formula & space group & system & functional & volume [Å³/atom] & measured \\
\hline
L12 TiZn3 & - & - & WC & 14 & volume 15.20 Å³/atom (diffraction) \\
Ge3SiO8 & R-3 & -3% biaxial strain in the (10-10) plane & PET-MAD-S 1.6 (machine-learned potential) & 8 & - \\
Hf5N5O2 & C2/m & +1.6% biaxial strain in the (001) plane & GGA-PBE & 12 & - \\
K4Cd2CS2 & P4/mmm & - & revPBE & 30 & - \\
Y2GeMoS8 & I-4m2 & -1% biaxial strain in the (001) plane & PET-OMat-S (machine-learned potential) & 25 & - \\
ZrCoNiSi2 & I-4m2 & - & GGA-PBEsol & 13 & - \\
Ti3V2N5 & R-3m & +2% uniaxial strain along [0001] & PET-OMAD-S (machine-learned potential) & 9 & - \\
zinc cadmium gallium oxide ZnCdGa4O8 & F-43m & at 7.5 GPa & CHGNet 0.3.0 (machine-learned potential) & 11 & - \\
tungsten molybdenum nitride W4MoN5 & Amm2 & - & CHGNet 0.3.0 (machine-learned potential) & 10 & - \\
In5PAs4 & I-4 & - & GFN1-xTB (tight binding) & 28 & - \\
SiGe & P21/m & +1.2% biaxial strain in the (001) plane & GGA-PBEsol & 22 & - \\
Pd2Si & P63/mmc & at 20 GPa & AM05 & 13 & Pd2Si (P-62m) at ambient pressure: volume 13.94 Å³/atom (diffraction) \\
In2GeSiO7 & Cm & +1.5% biaxial strain in the (100) plane & GGA-PBE & 13 & - \\
Pb5STe4 & I4/mmm & +3% uniaxial strain along [100] & GGA-PBE & 34 & - \\
A15 V3Ge & Pm-3n & - & DFT-LDA & 13 & volume 13.48 Å³/atom (diffraction) \\
cubic perovskite CaMoO3 & Pm-3m & at 2 GPa & r²SCAN & 12 & CaMoO3 (Pnma) at ambient pressure: volume 11.84 Å³/atom (diffraction) \\